| compound | space group | method | volume [Å³/atom] | lab value |
|---|---|---|---|---|
| C₁₃H₂₁NaO₄ | P1 | r²SCAN+rVV10 | 8.8 | - |
| NpCoBaO₆ | P312 | r²SCAN+U | 15.2 | - |
| AuHf₂Sb₃ | P-4m2 | r2SCAN meta-GGA | 22.7 | - |
| Zn₃Pd₁₂Ni | P4/mmm | r2SCAN meta-GGA | 14.4 | - |
| Zr(SeO3)2 | P-3m1 | r²SCAN+rVV10 | 15.6 | - |
| MgMn₂B₂O₆ | R3 | r²SCAN+U | 10.0 | - |
| Fe₄Sr₂CP₃ | Amm2 | r2SCAN meta-GGA | 16.5 | - |
| CrZnY₂O₆ | P-1 | r²SCAN+U | 11.2 | - |
| AlSe | R3m | r²SCAN+rVV10 | 25.0 | - |
| RhRuLaAs₂ | I-4m2 | r2SCAN meta-GGA | 19.3 | - |
| ZnCuAgSiTe₄ | I-4 | r²SCAN+rVV10 | 27.7 | - |
| PuInCuS₃ | Cmcm | r2SCAN meta-GGA | 23.4 | - |
| SnAl₂Na₂S₆ | C2/m | r2SCAN meta-GGA | 20.4 | - |
| Ga₂Ni₃Sc | P6/mmm | r2SCAN meta-GGA | 13.8 | - |
| KTh₂P₃O₁₂ | C2/c | r2SCAN meta-GGA | 13.5 | volume = 13.34 Å³/atom (diffraction) |
| ZnSr₂Te₂F₂ | P-4m2 | r2SCAN meta-GGA | 24.0 | - |
| C₉H₁₃NO₂S | P2₁ | r²SCAN+rVV10 | 8.9 | - |
| ZrBaF₆ | R-3m | r2SCAN meta-GGA | 15.5 | ZrBaF6 (Cmme): volume = 15.02 Å³/atom (293 K, diffraction) |
| Fe₃PaB | Pm-3m | r2SCAN meta-GGA | 12.3 | - |
| Al₂NiZr₆ | P-62m | r2SCAN meta-GGA | 20.3 | - |
| Au₂Cu₂Hf | R-3m | r2SCAN meta-GGA | 15.5 | - |
| Ga₃RhLa | Cmcm | r2SCAN meta-GGA | 19.4 | - |
| VPa₂F₁₁ | C2/c | r2SCAN meta-GGA | 15.8 | - |
| Al₁₁IrMg₁₇ | Cm | r2SCAN meta-GGA | 19.2 | - |